Simulation summary

With r2SCAN+rVV10, we obtain for monoclinic HfSnS2Se2 [Pm] a lattice parameter a of 6.098 angstrom, a b lattice parameter of 3.706 angstrom, a unit-cell edge length c of 6.524 angstrom, a density of 5.849 g/cc, an avg. NN distance rNN of 2.580 angstrom and a lattice parameter β (conventional cell) of 91.16 °.
With r²SCAN, we obtain for monoclinic RuGe2 [C2/m] (pressure: 15 GPa) a lattice parameter a of 8.819 angstrom, a b lattice parameter of 2.989 angstrom, a unit-cell edge length c of 7.485 angstrom, a density of 9.484 g/cc, an avg. NN distance rNN of 2.430 angstrom and a shortest Ru–X distance (X in the first shell) of 2.444 angstrom.
With r²SCAN, we obtain for cubic Ba2ZrPbO6 [Fm-3m] (+0.5% strain applied along the [111] axis) a lattice parameter a of 8.489 angstrom, a density of 7.264 g/cc, an avg. NN distance rNN of 2.275 angstrom, a shortest Ba–X distance (X in the first shell) of 2.995 angstrom, a maximum distance from Ba to its first-shell neighbors of 3.009 angstrom and a strain averaged over the two transverse directions of -0.136 %.
Calculations on hexagonal Li5Pd [P-62m] with r²SCAN yield a lattice parameter a of 4.951 angstrom, a unit-cell edge length c of 4.546 angstrom, a density of 2.429 g/cc and an avg. NN distance rNN of 2.714 angstrom.
With HSE06, we obtain for LuScV2O8 [I-4m2] a lattice parameter a of 6.916 angstrom, a unit-cell edge length c of 6.142 angstrom, a density of 5.084 g/cc and an avg. NN distance rNN of 1.778 angstrom.
With r²SCAN, we obtain for γ-TiCu (biaxially strained by -1.5% in the (110) plane) a lattice parameter a of 3.095 angstrom, a unit-cell edge length c of 5.774 angstrom, a density of 6.693 g/cc, an avg. NN distance rNN of 2.543 angstrom, a shortest Cu–X distance (X in the first shell) of 2.504 angstrom and a maximum distance from Cu to its first-shell neighbors of 2.678 angstrom. Experiment gives unstrained TiCu (amorphous) a density of 6.25 g/cm³. Experiment gives unstrained TiCu (γ, B11, P4/nmm) a = 3.12, c = 5.9 Å.
With HSE06, we obtain for Rb2AuCl [Cmcm] (-2.4% uniaxial strain along [010]) a lattice parameter a of 4.810 angstrom, a b lattice parameter of 25.69 angstrom, a unit-cell edge length c of 4.860 angstrom, a density of 4.462 g/cc, an avg. NN distance rNN of 3.155 angstrom and a shortest Au–X distance (X in the first shell) of 3.013 angstrom.
With HSE06, we obtain for tetragonal CsNaS [P4/nmm] a lattice parameter a of 4.812 angstrom, a unit-cell edge length c of 7.890 angstrom, a density of 3.417 g/cc and an avg. NN distance rNN of 3.103 angstrom. Experiment gives it a = 4.821, c = 7.856 Å (diffraction).
Calculations on monoclinic ditin trioxide [P21/c] with r²SCAN yield a lattice parameter a of 7.401 angstrom, a b lattice parameter of 5.403 angstrom, a unit-cell edge length c of 7.684 angstrom, a density of 6.762 g/cc, an avg. NN distance rNN of 2.078 angstrom and a lattice parameter β (conventional cell) of 114.2 °.
Calculations on rhombohedral ZnHgTi2O6 [R3] (-1.2% strain applied along the [0001] axis) with r²SCAN yield a lattice parameter a of 5.217 angstrom, a unit-cell edge length c of 14.17 angstrom, a density of 6.825 g/cc, an avg. NN distance rNN of 1.934 angstrom, a shortest Ti–X distance (X in the first shell) of 1.882 angstrom and a maximum distance from Ti to its first-shell neighbors of 2.087 angstrom.
Calculations on tetragonal In4P3Sb [I-42m] with r²SCAN yield a lattice parameter a of 6.070 angstrom, a unit-cell edge length c of 12.10 angstrom, a density of 5.018 g/cc and an avg. NN distance rNN of 2.594 angstrom.
Calculations on hexagonal carborundum [P-6m2] (+1% strain applied along the [11-20] axis) with r2SCAN+rVV10 yield a lattice parameter a of 3.079 angstrom, a unit-cell edge length c of 6.822 angstrom, a density of 2.362 g/cc, an avg. NN distance rNN of 1.779 angstrom, a shortest C–X distance (X in the first shell) of 1.779 angstrom and a maximum distance from C to its first-shell neighbors of 1.786 angstrom. As measured, unstrained SiC (phase not stated) has a density of 3160 kg/m³ (293 K, high purity).
Calculations on trigonal VZr2S6 [P-31m] with r2SCAN+D3(BJ) yield a lattice parameter a of 6.159 angstrom, a unit-cell edge length c of 5.762 angstrom, a density of 3.735 g/cc, an avg. NN distance rNN of 2.444 angstrom and an average distance d_avg from S to the 3 nearest atoms of 2.502 angstrom.
Calculations on BiSbAlS4Br [Cm] (-1.6% biaxial strain in the (001) plane) with r2SCAN+D3(BJ) yield a lattice parameter a of 11.86 angstrom, a b lattice parameter of 3.667 angstrom, a unit-cell edge length c of 9.543 angstrom, a density of 5.075 g/cc, an avg. NN distance rNN of 2.539 angstrom and a shortest Al–X distance (X in the first shell) of 2.388 angstrom.
With r²SCAN, we obtain for B2 VRu [Pm-3m] (-1% biaxial strain in the (111) plane) a lattice parameter a of 2.977 angstrom, a density of 9.572 g/cc, an avg. NN distance rNN of 2.566 angstrom, a shortest V–X distance (X in the first shell) of 2.566 angstrom, a maximum distance from V to its first-shell neighbors of 2.613 angstrom and a (111) out-of-plane strain of 1.033 %. When unstrained VRu (Pm-3m) is measured, a = 3 Å (diffraction).
With r²SCAN, we obtain for hexagonal NbAu2 [P6/mmm] a lattice parameter a of 4.661 angstrom, a unit-cell edge length c of 2.744 angstrom, a density of 15.66 g/cc, an avg. NN distance rNN of 2.709 angstrom and an average distance d_avg from Nb to the 14 nearest atoms of 2.981 angstrom. Measurements on NbAu2 (P6/mmm) find a = 4.61, c = 2.72 Å (diffraction).
With r²SCAN, we obtain for cubic PdAl2 [Fm-3m] a lattice parameter a of 5.901 angstrom, a density of 5.183 g/cc, an avg. NN distance rNN of 2.555 angstrom and an average distance d_avg from Al to the 4 nearest atoms of 2.555 angstrom.
With r²SCAN, we obtain for tetragonal Ba2VO4 [I4/mmm] a lattice parameter a of 4.033 angstrom, a unit-cell edge length c of 13.05 angstrom, a density of 6.095 g/cc, an avg. NN distance rNN of 2.160 angstrom, a shortest V–X distance (X in the first shell) of 1.880 angstrom and a maximum distance from V to its first-shell neighbors of 2.017 angstrom.
With r²SCAN, we obtain for Ti3GaC2 MAX phase a lattice parameter a of 3.078 angstrom, a unit-cell edge length c of 18.25 angstrom, a density of 5.263 g/cc and an avg. NN distance rNN of 2.221 angstrom.
Calculations on Bi3O4Br [P4/mmm] with r²SCAN yield a lattice parameter a of 3.949 angstrom, a unit-cell edge length c of 9.350 angstrom, a density of 8.781 g/cc and an avg. NN distance rNN of 2.433 angstrom.
Calculations on rhombohedral potassium iodate [R3c] with r²SCAN yield a lattice parameter a of 6.292 angstrom, a unit-cell edge length c of 15.55 angstrom, a density of 3.998 g/cc and an avg. NN distance rNN of 2.018 angstrom. Experimentally, KIO3 (P1) has a density of 3.89 g/cm³ (298 K).
With r²SCAN, we obtain for rhombohedral Nb6CN5 [R32] a lattice parameter a of 5.144 angstrom, a unit-cell edge length c of 17.20 angstrom, a density of 8.085 g/cc and an avg. NN distance rNN of 2.232 angstrom.
With r²SCAN, we obtain for orthorhombic NaSrZnAs [Imm2] a lattice parameter a of 5.220 angstrom, a b lattice parameter of 5.220 angstrom, a unit-cell edge length c of 7.379 angstrom, a density of 4.144 g/cc, an avg. NN distance rNN of 3.196 angstrom and an average distance d_avg from As to the 8 nearest atoms of 3.196 angstrom.
Calculations on Fe3Ga [Immm] (+2% uniaxial strain along [010]) with r²SCAN yield a lattice parameter a of 3.015 angstrom, a b lattice parameter of 4.106 angstrom, a unit-cell edge length c of 7.970 angstrom, a density of 7.985 g/cc, an avg. NN distance rNN of 2.474 angstrom and a shortest Fe–X distance (X in the first shell) of 2.449 angstrom.
Calculations on rhombohedral titanium(I) fluoride [R-3m] (biaxially strained by +1% in the (0001) plane) with r2SCAN+D3(BJ) yield a lattice parameter a of 2.974 angstrom, a unit-cell edge length c of 20.42 angstrom, a density of 4.259 g/cc, an avg. NN distance rNN of 2.098 angstrom, a shortest F–X distance (X in the first shell) of 2.098 angstrom and a maximum distance from F to its first-shell neighbors of 2.098 angstrom.
Calculations on In2Te [C2/m] with PBEsol yield a lattice parameter a of 12.94 angstrom, a b lattice parameter of 4.348 angstrom, a unit-cell edge length c of 6.279 angstrom, a density of 6.717 g/cc, an avg. NN distance rNN of 3.044 angstrom and a lattice parameter β (conventional cell) of 90.87 °. In experiments on In2Te (phase not stated), the density is 6.47 g/cm³.
Calculations on Cd4ZnSeTe4 [I-4m2] with HSE06 yield a lattice parameter a of 4.517 angstrom, a unit-cell edge length c of 32.05 angstrom, a density of 5.607 g/cc and an avg. NN distance rNN of 2.744 angstrom.
With r²SCAN, we obtain for monoclinic Hg4Zn2SeTe5 [Cm] a lattice parameter a of 14.94 angstrom, a b lattice parameter of 4.478 angstrom, a unit-cell edge length c of 12.70 angstrom, a density of 7.135 g/cc, an avg. NN distance rNN of 2.690 angstrom and a lattice parameter β (conventional cell) of 115.3 °.
With r2SCAN+rVV10, we obtain for beta-plumbous oxide a lattice parameter a of 5.930 angstrom, a b lattice parameter of 5.509 angstrom, a unit-cell edge length c of 4.706 angstrom, a density of 9.643 g/cc, an avg. NN distance rNN of 2.226 angstrom and a shortest O–X distance (X in the first shell) of 2.226 angstrom. In the lab, it shows a = 5.489, b = 5.891, c = 4.775 Å (diffraction, on the paper's own axes) and a density of 9.63 g/cm³ (yellow, orthorhombic (massicot), 303 K).
With r2SCAN+D3(BJ), we obtain for orthorhombic phosphorus(III) fluoride [Ama2] (pressure: 0.5 GPa) (remark: doubtful) a lattice parameter a of 7.748 angstrom, a b lattice parameter of 7.974 angstrom, a unit-cell edge length c of 4.190 angstrom and a ΔV/V0 of -6.134 %.
With r²SCAN, we obtain for cubic CaAlF6 [Fm-3m] a lattice parameter a of 8.072 angstrom, a density of 2.287 g/cc and an avg. NN distance rNN of 1.848 angstrom.
With HSE06, we obtain for rhombohedral InGa4P2As3 [R3m] (biaxially strained by -2.4% in the (0001) plane) a lattice parameter a of 3.921 angstrom, a unit-cell edge length c of 49.84 angstrom, a density of 5.107 g/cc, an avg. NN distance rNN of 2.400 angstrom, a shortest As–X distance (X in the first shell) of 2.422 angstrom and a maximum distance from As to its first-shell neighbors of 2.628 angstrom.